Compound & Symmetry & Method & Result & experiment \\
\hline
calomel (dimercury dichloride) & - & r2SCAN meta-GGA & atomisation energy per atom 1.57 eV per atom & cohesive energy 631.21 kJ/mol for Hg2Cl2, or 1.6355 eV per atom (enthalpy of atomisation at 298.15 K) \\
trigonal palladium thiophosphate (Pd$_3$P$_2$S$_8$) & No. 164 & DFT-LDA & average volume per atom 21.6 Å3/atom & volume 22.54 Å³/atom (diffraction) \\